With DFT-r2SCAN, we obtain for ZnVO(AsO4) [Pnma] a cell volume per atom of 12.9 Å³ per atom.

With DFT-r2SCAN, we obtain for Fe5Pt6Zn [C2/m] a cell volume per atom of 14.0 Å³ per atom.

With r²SCAN+U, we obtain for monoclinic CrSrBaO4 [P21/m, no. 11] a cell volume per atom of 16.9 Å³ per atom.

With DFT-r2SCAN, we obtain for triclinic Ag3As2O8 [P1, no. 1] a cell volume per atom of 15.6 Å³ per atom.

Calculations on orthorhombic MgRb2IBr3 [Immm, no. 71] with r²SCAN+rVV10 yield a cell volume per atom of 36.6 Å³ per atom.

Calculations on Cs3Ho2TmSe6 [C2/m] with r²SCAN+rVV10 yield a cell volume per atom of 31.3 Å³ per atom.

Calculations on cubic CuNaCs2F6 [Fm-3m, no. 225] with DFT-r2SCAN yield a cell volume per atom of 16.2 Å³ per atom.

Calculations on ErRh2Si2 [I4/mmm] with DFT-r2SCAN yield a cell volume per atom of 16.0 Å³ per atom.

With r²SCAN+rVV10, we obtain for KAgScCl6 [C2] a cell volume per atom of 27.8 Å³ per atom.

Calculations on monoclinic Bi3Se5O14F [P21, no. 4] with DFT-r2SCAN yield a cell volume per atom of 16.3 Å³ per atom. In the lab, it shows a volume of 15.92 Å³/atom (296 K, diffraction).

Calculations on tetragonal Ir9Hf2Sc [P4/mmm, no. 123] with DFT-r2SCAN yield a cell volume per atom of 15.2 Å³ per atom.

Calculations on orthorhombic Sn5Nb [Pmma, no. 51] with DFT-r2SCAN yield a cell volume per atom of 24.8 Å³ per atom.